Computed values

CaCo2P2 (space group I4/mmm); PET-OMat-S (machine-learned potential); V/N 14.2 A^3/atom
NbN (space group Fm-3m); PET-OMat-S (machine-learned potential); modulus of rigidity (Hill average) 69.32 GPa; VRH Young's modulus 191.5 GPa; energy relative to the WC-type phase 244.8 meV atom⁻¹; Voigt-Reuss-Hill Poisson ratio ν_VRH 0.381; longitudinal wave velocity of the polycrystalline aggregate 6.708 km/s; polycrystalline transverse sound velocity 2.938 km/s [experiment: shear modulus 165 GPa (Voigt average of elastic constants measured by neutron scattering), Young's modulus 400 GPa (sound velocity), Poisson's ratio 0.26 (sound velocity); NbN (hexagonal epsilon-NbN, P63/mmc): longitudinal speed of sound 8.77 km/s (ceramic, 300 K, ultrasonic interferometry), transverse speed of sound 4.91 km/s (ceramic, 300 K, ultrasonic interferometry)]
CsRbSnCl6 (space group F-43m); optB88-vdW; E_f -1.90 eV per atom
Au5 Bi1 (space group #155); PBE; crystal density 16.46 g/cc; average nearest-neighbor distance 2.906 Å; lattice constant a 5.480 Å; average nearest-neighbor distance at the 12-coordinate Bi site 3.084 Å
Au1 Sb1 Se5 Sn2 (space group #156); PBE; near-Fermi-level density of states (DOS, window half-width ≈ 0.2 eV) 0.444 states/eV per atom
Ga1 Ir2 Sb1 (space group #187); PET-OMAD-S (machine-learned potential); V/N 17.7 A^3/atom
Al (space group Fm-3m); PET-OMat-S (machine-learned potential); modulus of rigidity (Hill average) 26.71 GPa; VRH Young's modulus 71.72 GPa; elastic stiffness constant C11 104.4 GPa; elastic stiffness constant C12 61.81 GPa; elastic stiffness constant C44 31.09 GPa [experiment: shear modulus 26 GPa (bulk), Young's modulus 70 GPa (bulk), C11 106.9 GPa (single crystal, 293 K, ultrasonic), C12 62.2 GPa (cubic, single crystal), C44 28.5 GPa (single crystal, 293 K, ultrasonic)]
S4 Ti1 Zr1 (space group #164), +3% biaxial strain in the (0001) plane, other dimensions held; PBE+D3(BJ) (remark: without LO-TO splitting); highest Γ-point phonon frequency 343 cm-1
S1 Se1 Zn2 (space group #115); PBE; V/N 21.8 A^3/atom
Al1 N2 Sc1 Ti4 (space group #187); MACE-MPA-0 (machine-learned potential); modulus of rigidity (Hill average) 61.11 GPa; VRH Young's modulus 158.8 GPa; elastic stiffness constant C11 266.6 GPa; elastic stiffness constant C12 73.46 GPa; elastic stiffness constant C13 65.26 GPa; elastic stiffness constant C33 245.1 GPa
Cr2 O4 Zn1 (space group #141); PET-OMat-S (machine-learned potential) (remark: doubtful); K0 172 GPa [experiment: Cr2 O4 Zn1 (spinel, Fd-3m): bulk modulus 183.1 GPa]
TaRu2Ag (space group Fm-3m), at 20 GPa; PBEsol; calculated electronic band gap 0.00 eV
Br3 Cl3 Cs2 Mo1 (space group #160); PBE; crystal density 3.684 g/cc; average nearest-neighbor distance 2.772 Å; lattice constant a 7.682 Å; unit cell dimension c 18.73 Å; average nearest-neighbor distance at the 12-coordinate Cs site 3.843 Å
Pb2SnTiO6 (space group Amm2); SevenNet-l3i5 (machine-learned potential); K0 62 GPa
As2 Ge1 Pb1, freestanding sheet, on the lattice of PbSiAs2; PBE+D3(BJ); calculated electronic band gap 0.00 eV
Ga4AlP5 (space group R3m), -0.75% biaxial strain in the (0001) plane; PET-OMat-S (machine-learned potential); elastic strain energy 1.308 meV atom⁻¹; mean in-plane stress σ∥ (positive = tensile) -1.367 GPa